Calculated properties

AlTaTi2 (space group P4/mmm)
functional: PET-OMat-S (machine-learned potential)
bulk modulus: 120 GPa

Nb2SnTi (space group P4_2/mmc)
functional: HISS
density of states within about 0.2 eV of the Fermi level: 0.746 states/eV per atom

Ba2AgCd4Al3 (space group P-4m2)
functional: DFT-PBEsol
volume: 25.1 Å³ per atom

Re3ZrS4Te4 (space group R3m)
functional: DFT-HSE06
theoretical band gap: 0.00 eV

BeSe4Zn3 (space group P-43m), +3% [001] uniaxial strain, lateral dimensions fixed
functional: DD-r²SCANH
theoretical band gap: 3.17 eV

BiOSc3 (space group Pm-3m), constrained to the Sc3InO lattice
functional: DFT-HSE06
theoretical band gap: 0.00 eV

Ce2FeGe4 (space group Amm2)
functional: AM05+U
net moment: 0.10 μB per atom

Co6Nb6Ta (space group R-3m)
functional: mBEEF
remark: doubtful: it includes the strain energy of another functional's geometry
energy of formation: -0.16 eV per atom

AgAlF6 (space group R-3)
functional: SevenNet-0 (machine-learned potential)
shear modulus (Hill average): 21.61 GPa
Young's modulus (Hill average): 52.86 GPa
elastic constant C11: 53.93 GPa
elastic constant C12: 3.77 GPa
elastic constant C13: 30.47 GPa
elastic constant C33: 76.14 GPa

CoNi5Pt2 (space group Cmmm)
functional: DFT-PBEsol
density of states within about 0.2 eV of the Fermi level: 1.395 states/eV per atom
spin polarisation near the Fermi level: -67.51 %
largest spin moment on one atom: 1.760 μB

CuO6V2 (space group P-1), -2.4% biaxial (001) strain at constant perpendicular cell length
functional: DFT-r2SCAN
largest spin moment on one atom: 0.658 μB
energy relative to the unstrained cell: 8.321 meV/atom
mean in-plane stress, positive in tension: -4.707 GPa
measured: unstrained CuO6V2 (triclinic, P-1): ordered moment = 0.72 μB (for Cu, 0 K, powder neutron diffraction with NMR extrapolation)

HfSSe5Sn2 (space group Cm), constrained to the Sn2PtSe5S lattice
functional: DFT (LDA)
remark: doubtful: the gap is so narrow that the bands may be crossed or inverted
theoretical smallest direct gap: 0.440 eV

Br3I3K2S (space group Fmm2)
functional: DFT (LDA)
volume: 30.3 Å³ per atom

Au2Mg4Pd (space group R-3m)
functional: DFT-r2SCAN
volume: 18.6 Å³ per atom

Mg3STe3Zn (space group R3m)
functional: DFT-PBEsol
hole mass (harmonic mean over directions): 0.335 m_e
shear modulus (Hill average): 15.46 GPa
Young's modulus (Hill average): 41.43 GPa
elastic constant C11: 67.91 GPa
elastic constant C12: 31.59 GPa

CTe2 (space group Pbcn), biaxial ε∥ = -1.2%, (001) plane
functional: r²SCAN+D3(BJ)
remark: doubtful
mean electron mass: 0.65 electron masses